DFT results

Nb2Ti2CN3 (110) surface [P4/mmm], 6.5-Å-thick slab
functional: r2SCAN+D3(BJ)
E_surf: 1.94 J/m²

MnFeGa12 [Amm2], Al substituting for Ga (next to 1 Fe and 10 Ga), 1 in 24
functional: HSE06
remark: doubtful: the cells may differ in a second way, such as a distortion that only some of them made, so their differences needn't come from the stated change
density of states within about 0.4 eV of the Fermi energy: 0.219 states/eV per atom

ZnCa [P63/mmc], point defect Mg_Ca, with 6.25% magnesium
functional: r2SCAN
unit-cell parameter a: 4.337 Å
length of lattice vector c: 13.74 Å
avg. dopant–NN distance (6 neighbors): 2.955 Å
atomic volume change ΔΩ/Ω0: -2.666 %

Zr4CuNi [I422]
functional: LDA
density of states within about 0.4 eV of the Fermi energy: 1.091 states/eV per atom

WCo2 [Fd-3m]
functional: r2SCAN
unit-cell parameter a: 6.654 Å
crystal density: 13.60 g/cc
mean nearest-neighbour distance: 2.488 Å
average distance from W to its 16 nearest neighbors: 2.789 Å

Zn2Cu2La [I4/mmm], point defect Pt_Cu, 1/10 substitution
functional: r2SCAN
unit-cell parameter a: 4.102 Å
length of lattice vector c: 10.83 Å
avg. dopant–NN distance (5 neighbors): 2.604 Å
atomic volume change ΔΩ/Ω0: 0.703 %

Ti2NbC3 (10-10) surface [P-3m1], 8.0-Å-thick slab
functional: PBEsol
density of states within about 0.2 eV of the Fermi energy: 0.328 states/eV per atom

L12 Pt3Ti [Pm-3m]
functional: HSE12s
density of states within about 0.4 eV of the Fermi energy: 0.352 states/eV per atom

SrTe2 (100) surface [I4/mcm], 10.4-Å-thick slab
functional: mBEEF
calculated band-gap energy: 1.48 eV

Al3Sc2Ge2, slab cut parallel to the (100) plane, thickness ≈ 10 Å, indices referred to the ordered cell, In substituted for the outermost Al
functional: HSE06
calculated band-gap energy: 0.00 eV

La2PAs [P4/mmm]
functional: PBEsol
calculated band-gap energy: 0.00 eV

Al2PAs [R3m], neutral point defect As_P (site 3 of 4), 48-atom supercell, referenced to the pure elements
functional: r2SCAN
formation enthalpy: 0.21 eV

LiIrF6 [R-3], (10-10) surface, 4.5 Å film
functional: HISS
remark: doubtful: this k-mesh is coarse for a metal
ionisation energy: 10.22 eV

zircon-type ScVO4 [I41/amd], Y substituting for V, 1 in 6
functional: M08-HX
calculated largest energy gap near the Fermi level: 7.187 eV
calculated gap between the highest occupied and lowest unoccupied levels: 7.187 eV
lab value: undoped ScVO4 (I41/amd): optical gap = 3.49 eV (77 K, lowest band of the luminescence excitation spectrum)

AlZn2AgSe4 (100) surface [I-42m], 8.6-Å-thick slab
functional: HSE06
ionisation energy: 6.32 eV

EuZn [P4/mmm], neutral Eu-on-Zn antisite, 32-atom cell
functional: r2SCAN
density of states within about 0.4 eV of the Fermi energy: 1.913 states/eV per atom
spin polarization near the Fermi level: 0.63 %
total spin moment ms of the cell: 7.709 μB
maximum local spin moment: 7.138 μB

Ga3AuV12 [Pmmm], neutral point defect Au_Ga (site 1 of 2), 32-atom supercell, referenced to the pure elements
functional: HSE06
remark: doubtful: it includes the strain energy of another functional's geometry
formation enthalpy: 0.49 eV

TiNb2Co4Ag [C2/m]
functional: PBEsol
average distance from Nb to its 8 nearest neighbors: 2.599 Å

IrCo2Ga [F-43m], (110) surface, 6.2 Å film
functional: HSE12s
work function φ: 4.72 eV

Cu2Sr3O5 (010) surface [Immm], 3.9-Å-thick slab
functional: HSE06
EA: 3.43 eV

Ta4CoP [P4/mcc], (101) surface, 3.8 Å film
functional: r2SCAN
E_surf: 2.56 J/m²

La4Si3 [I-43d], neutral Si vacancy, 28-atom cell
functional: HSEsol
density of states within about 0.4 eV of the Fermi energy: 0.583 states/eV per atom

La6As2P3S [C2/m], neutral point defect As_P (site 2 of 2), 36-atom simulation cell
functional: r2SCAN+D4
density of states within about 0.4 eV of the Fermi energy: 0.217 states/eV per atom

GaCaBa [P4/nmm]
functional: rVV10
remark: doubtful: it includes the strain energy of another functional's geometry
formation enthalpy: -0.30 eV atom⁻¹

Sc4Fe2SiGe3 [Cm]
functional: HISS
remark: doubtful: it includes the strain energy of another functional's geometry
excess enthalpy over a mechanical mixture of Immm FeSc2Si2 and Immm FeSc2Ge2: -55.16 meV atom⁻¹

Sn4Ir [C2/m], neutral point defect H_i, 30-atom simulation cell
functional: vdW-DF2
density of states within about 0.4 eV of the Fermi energy: 0.387 states/eV per atom

Al2NiTi (001) surface [Cmcm], 9.4-Å-thick slab
functional: HSE06
calculated band-gap energy: 0.00 eV

AlGaAg6 [P4/mmm], neutral point defect O_i, 32-atom simulation cell
functional: PBEsol
density of states within about 0.4 eV of the Fermi energy: 0.277 states/eV per atom

AgGe2As3 [Cc]
functional: LDA
calculated band-gap energy: 0.00 eV

AlPtU [P-62m]
functional: HSE06
total magnetic moment per atom: 0.78 Bohr magnetons per atom
lab value: net moment = 0.46 μB/atom (at a low temperature, from the magnetisation, on a single crystal)

B1 InSe, point defect Na_In, 1/16 substitution
functional: PET-OMAD-S (machine-learned potential)
ΔE_sub: -1.26 eV

GeSiN2O [Pmm2], neutral point defect V_O (next to 2 Si), 40-atom simulation cell
functional: DD-r2SCANH
calculated largest energy gap near the Fermi level: 6.072 eV
calculated gap between the highest occupied and lowest unoccupied levels: 6.072 eV